DFT-r2SCAN gives hexagonal Hf₄AlC₂Te (space group P-6m2) a volume of 17.0 Å³/atom.

Measurements on BiFeO3 (R3c) find a volume of 12.36 Å³/atom (296 K, diffraction). DFT-HSE06 gives rhombohedral bismuth iron oxide (space group R3c) a volume of 12.6 Å³/atom.

DFT-PBEsol gives rhombohedral Pb₇S₃Se₃Te (space group R3m) ((0001)-plane biaxial strain: +1%) a volume of 28.1 Å³/atom.

OFR2 gives triclinic AlAsSSe₃ (space group P1) (uniaxially strained by +1.6% along [010]) a volume of 26.1 Å³/atom.

DFT-PBEsol gives trigonal Zn₆STe₅ (space group P3m1) ((10-10)-plane biaxial strain: -1.5%) a volume of 26.0 Å³/atom.

DFT (LDA) gives trigonal ScAlSi₂ (space group P-3m1) a volume of 16.9 Å³/atom.

DFT-PBEsol predicts that tetragonal In₂Ga₃As₄Sb (space group I-4m2) has a volume of 26.0 Å³/atom.

DFT-PBEsol predicts that monoclinic Ta₂NbPO₁₀ (space group Cm) has a volume of 11.5 Å³/atom.